Computed values

* MgHg₃Se₄ (P4̄3m, no. 215), in the MgHg₃S₄ lattice: evGW0@r²SCAN computed minimum direct energy gap 0.945 eV
* Ca₂SCl₂ (R3̄m, no. 166): HSE06+D3(BJ) computed minimum direct energy gap 5.444 eV
* InAl4N5 (R-3m): HSE06 computed minimum direct energy gap 4.625 eV; vs lab value: Al0.8In0.2N (alloy, P63mc): band gap = 4.24 eV (film, along c, 300 K, spectroscopic ellipsometry)
* wurtzite BeO, uniaxial [0001] strain of -1.5%: B3PW91 computed minimum direct energy gap 9.895 eV; vs lab value: unstrained BeO (P63mc): band gap = 10.59 eV (ground-state structure, not zinc-blende; at Γ)
* Na4AuI2Cl (P2/m): HSE06 computed minimum direct energy gap 3.067 eV
* Zr₂TaNb₅O₁₂ (P1, no. 1): DD-RSH-CAM computed minimum direct energy gap 2.597 eV
* CsRbKP (F4̄3m, no. 216): r2SCAN computed minimum direct energy gap 1.684 eV
* BaPbF₆ (R3̄m, no. 166): HSE06 computed minimum direct energy gap 5.431 eV
* In3GaP3As (Amm2), +2% biaxial strain in the (001) plane: GLLB-SC computed minimum direct energy gap 0.816 eV
* GeSi₉ (I4̄, no. 82): PBEsol computed minimum direct energy gap 1.122 eV
* LiNCO (Cmcm, no. 63): HSE06+D3(BJ) computed minimum direct energy gap 6.393 eV
* HgInSe (P6̄m2, no. 187): HSE06 computed minimum direct energy gap 1.172 eV
* BiTlSe₃ (R3m, no. 160), in the BiInSe₃ lattice: vdW-DF3-opt1 computed minimum direct energy gap 0.753 eV
* Pb2CdS2Se (Cm), +3% biaxial strain in the (001) plane, other dimensions held: LDA computed minimum direct energy gap 1.097 eV
* AgCuAl₂Te₄ (I4̄, no. 82), (100) biaxial strain, ε = +1%: evGW0@r²SCAN computed minimum direct energy gap 2.027 eV
* SrMgO₄ (C2, no. 5): PBEsol+D3(BJ) computed minimum direct energy gap 3.363 eV
* rhombohedral KNbO₃ (R3m, no. 160), uniaxial [112̄0] strain of +3%: HSE06 computed minimum direct energy gap 4.599 eV
* Ge₃PO₄F₃ (P1, no. 1): HSE06 computed minimum direct energy gap 5.730 eV
* La₂O₂Se (I4/mmm, no. 139), (001) biaxial strain, ε = +0.5%: DD-RSH-CAM computed minimum direct energy gap 3.943 eV
* InSbGeTe₄ (R3m, no. 160): HSE06 computed minimum direct energy gap 1.016 eV
* SnGeSeTe (R3m, no. 160), at 1 GPa: DD-r²SCANH computed minimum direct energy gap 0.566 eV
* LiAgSO₄ (I4̄, no. 82): r²SCAN+D3(BJ) computed minimum direct energy gap 3.727 eV
* B4N2PAs (Pmm2): LDA (remark: doubtful: the gap is so narrow that the bands may be crossed or inverted) computed minimum direct energy gap 0.133 eV
* LiSr₂NSe (P4/mmm, no. 123): HSE06 computed minimum direct energy gap 1.252 eV, hole eff. mass (directional harmonic avg.) 0.763 m₀
* CsPbTlCl₆ (P312, no. 149): r2SCAN computed minimum direct energy gap 2.528 eV
* CoAsS₄ (C2/m, no. 12): LMBJ computed minimum direct energy gap 1.021 eV
* Bi2Se2Te (Immm): TM computed minimum direct energy gap 0.458 eV; vs lab value: Bi2Se2Te (alloy, R-3m): band gap = 0.25 eV (ARPES at 10-80 K)
* Hg3Te2Cl2 (I213): B3LYP computed minimum direct energy gap 3.301 eV; vs lab value: smallest direct gap = 2.82 eV (295 K, absorption edge)
* BeCd₂ZnTe₄ (R3m, no. 160), (0001) biaxial strain, ε = +1%: rSCAN computed minimum direct energy gap 1.443 eV
* Al₃NAs₂ (I4̄m2, no. 119), at 16 GPa: HSE06 computed minimum direct energy gap 1.531 eV
* In2AlN3 (P3m1), -1.5% uniaxial strain along [0001]: HSE06 computed minimum direct energy gap 1.452 eV
* stannite Cu₂ZnGeS₄ (I4̄2m, no. 121), -1.5% biaxial (001) strain at constant perpendicular cell length: M05-2X computed minimum direct energy gap 4.604 eV; vs lab value: unstrained Cu2ZnGeS4 (stannite, I-42m): band gap = 2.25 eV (300 K, direct)